Computed values

[r²SCAN+U] CoRuO₄ [I4₁md]: highest magnetic moment on any atom = 1.03 Bohr magnetons, magnetisation μ_0M = 0.06 T, Fermi-level spin polarization magnitude = 33 %, min(E_non-FM) − E_FM = -15 meV per magnetic atom
[r²SCAN linear response] KMn₃AsTe₂ [Immm], transition: Néel: paramagnetic Curie temperature θ_p from linear-response theory = -1907 K, width of the magnon spectrum calculated by linear response = 119 meV
[DFT (r2SCAN)] CaHgO₂ [P6₃/mmc]: density ρ = 6.55 g/cm^3, signed distance to the hull of all other phases (positive above) = -106 meV/atom
[hybrid DFT (HSE06)] PbCu2Sc2O5 [P21/m]: calculated E_g (direct) = 2.35 eV
[DFT-PBE] LaCe₃N [Pm3̄m]: cell volume per atom = 24.5 Å³/atom
[DFT-PBE] SrCuBi [P63/mmc]: density ρ = 7.03 g/cm^3, signed distance to the hull of all other phases (positive above) = 25 meV/atom, cohesive energy (E_coh) = 3.09 eV atom⁻¹, D(E_F) = 0.04 per eV per atom
[DFT-PBE] ReIr₃ [Pm3̄m]: density ρ = 21.79 g/cm^3, cohesive energy (E_coh) = 7.56 eV atom⁻¹, D(E_F) = 1.00 per eV per atom
[HSEsol] Na₄SI₂ [I4/mmm]: formation energy from the elements = -1.26 eV atom⁻¹
[hybrid DFT (HSE06)] BaTiSe2S [Cmc21]: calculated bandgap = 0.29 eV
[DFT-PBE] NaNbS₂ [P6₃/mmc]: cell volume per atom = 18.1 Å³/atom; vs experimental value: volume 17.81 Å³/atom (diffraction)
[r²SCAN+rVV10] FeRhO3 [R-3]: cell volume per atom = 10.3 Å³/atom
[DFT (r2SCAN)] Li₄GeO₄ [Cmcm]: compression modulus = 91 GPa
[r²SCAN+rVV10] AgTaS3 [Cmcm]: density ρ = 6.97 g/cm^3, signed distance to the hull of all other phases (positive above) = -29 meV/atom, cohesive energy (E_coh) = 4.96 eV atom⁻¹, D(E_F) = 0.02 per eV per atom; vs experimental value: AgTaS3 (phase not stated): density 6.82 g/cm³ (orthorhombic, layered)
[HSEsol] olivine-type Ca₂SiSe₄: cell volume per atom = 27.7 Å³/atom
[DFT-PBE] Li₂Mn₃V₂F₁₂ [P312]: cell volume per atom = 12.3 Å³/atom
[r²SCAN+U+rVV10] ZnMnWBr₇ [C222₁]: highest magnetic moment on any atom = 4.53 Bohr magnetons, magnetisation μ_0M = 0.00 T